Calculated properties

PBEsol run on SrPb2Te3 in Immm, #71 finished: mean electronic relative permittivity = 15.97, long-wavelength refractive index (mean over directions) = 3.996
r2SCAN+D3(BJ) run on NaLi3H12Si8O24 in P1, #1 finished: mean electronic relative permittivity = 2.345, long-wavelength refractive index (mean over directions) = 1.531
PBEsol run on Zn2SSe in Pmc2_1, #26 finished: mean electronic relative permittivity = 6.603, long-wavelength refractive index (mean over directions) = 2.570
PBEsol run on Li4S3OH4 in Pm, #6 finished: mean electronic relative permittivity = 3.276, long-wavelength refractive index (mean over directions) = 1.810
PBEsol run on calcite-type ScBO3 in R-3c finished: mean electronic relative permittivity = 3.945, long-wavelength refractive index (mean over directions) = 1.986, birefringence (extraordinary less ordinary index) = -0.093 [measured: refractive index = 1.872 (at 589 nm, greatest principal value, handbook value in mineralogists' notation)]
r2SCAN run on Al2SiO5 in Cmcm finished: mean electronic relative permittivity = 2.947, long-wavelength refractive index (mean over directions) = 1.717 [measured: Al2SiO5 (sillimanite, Pnma): refractive index = 1.66 (at 589 nm, average over directions)]
PBEsol run on Na2ScSbSeS3 in Pm, #6 finished: mean electronic relative permittivity = 8.383, long-wavelength refractive index (mean over directions) = 2.895
PBEsol run on KLi2SbSe4 in I-42m, #121 (remark: doubtful) finished: mean electronic relative permittivity = 5.802, long-wavelength refractive index (mean over directions) = 2.409
PBEsol run on MgCu2SiSTe3 in Cm, #8 (remark: doubtful) finished: mean electronic relative permittivity = 10.17, long-wavelength refractive index (mean over directions) = 3.188
PBEsol run on In2Al3GaP4As2 in C2, #5 (remark: doubtful) finished: mean electronic relative permittivity = 10.19, long-wavelength refractive index (mean over directions) = 3.192
PBEsol run on HfSn2SiO8 in Immm, #71 finished: mean electronic relative permittivity = 4.399, long-wavelength refractive index (mean over directions) = 2.098
PBEsol run on Mg6ZnO7 in I4/mmm, #139 finished: mean electronic relative permittivity = 3.445, long-wavelength refractive index (mean over directions) = 1.856
PBEsol run on HgZnS2 in I-42d (remark: doubtful) finished: mean electronic relative permittivity = 8.655, long-wavelength refractive index (mean over directions) = 2.942
r2SCAN run on Ti2N2S in Cmc2_1, #36 finished: mean electronic relative permittivity = 7.180, long-wavelength refractive index (mean over directions) = 2.680
PBEsol run on Li2TlAsSe2S2 in Fmm2, #42 (remark: doubtful) finished: mean electronic relative permittivity = 8.433, long-wavelength refractive index (mean over directions) = 2.904
PBEsol run on K3NaOBr2 in I4mm (remark: doubtful) finished: mean electronic relative permittivity = 2.827, long-wavelength refractive index (mean over directions) = 1.681
PBEsol+D3(BJ) run on Cs2HgClBr3 in Immm finished: mean electronic relative permittivity = 3.592, long-wavelength refractive index (mean over directions) = 1.895
r2SCAN+D3(BJ) run on Ge3Si3N8 in Cc, #9 finished: mean electronic relative permittivity = 4.369, long-wavelength refractive index (mean over directions) = 2.090
PBEsol run on Na2LiAu3C6 in R32, #155 finished: mean electronic relative permittivity = 4.681, long-wavelength refractive index (mean over directions) = 2.164
PBEsol run on Mg2ZnV2O8 in C2/m, #12 finished: mean electronic relative permittivity = 4.087, long-wavelength refractive index (mean over directions) = 2.022
PBEsol run on Li3NbO4 in Pmn2_1, #31 finished: mean electronic relative permittivity = 3.271, long-wavelength refractive index (mean over directions) = 1.809
PBEsol run on SrCaMgP2 in Cmc2_1, #36 (remark: doubtful) finished: mean electronic relative permittivity = 8.347, long-wavelength refractive index (mean over directions) = 2.889
PBEsol run on Li2TeO4 in P4_122, #91 finished: mean electronic relative permittivity = 3.422, long-wavelength refractive index (mean over directions) = 1.850, birefringence (extraordinary less ordinary index) = 0.036
PBEsol run on Mg2ZrTiO6 in P21/c finished: mean electronic relative permittivity = 5.323, long-wavelength refractive index (mean over directions) = 2.307
PBEsol run on Ba2CPNBr2 in Cm, #8 finished: mean electronic relative permittivity = 3.951, long-wavelength refractive index (mean over directions) = 1.988
PBEsol run on MgAgInS3 in Cm, #8 (remark: doubtful) finished: mean electronic relative permittivity = 6.472, long-wavelength refractive index (mean over directions) = 2.544
PBEsol run on NaSr2O6At in Fm-3m, #225 (remark: doubtful) finished: mean electronic relative permittivity = 3.795, long-wavelength refractive index (mean over directions) = 1.948
N12 run on MgPbS2 in R-3m, #166 finished: mean electronic relative permittivity = 8.325, long-wavelength refractive index (mean over directions) = 2.885
PBEsol run on ScInN2 in P3m1, #156 finished: mean electronic relative permittivity = 6.949, long-wavelength refractive index (mean over directions) = 2.636
PBEsol run on Pb2ZrSnO6 in R3, #146 finished: mean electronic relative permittivity = 6.103, long-wavelength refractive index (mean over directions) = 2.470, birefringence (extraordinary less ordinary index) = -0.038
PBEsol run on Zn2HfGeO6 in R3 finished: mean electronic relative permittivity = 4.653, long-wavelength refractive index (mean over directions) = 2.157, birefringence (extraordinary less ordinary index) = -0.106
PBEsol run on CuAg3Al4O8 in R-3m, #166 finished: mean electronic relative permittivity = 5.943, long-wavelength refractive index (mean over directions) = 2.438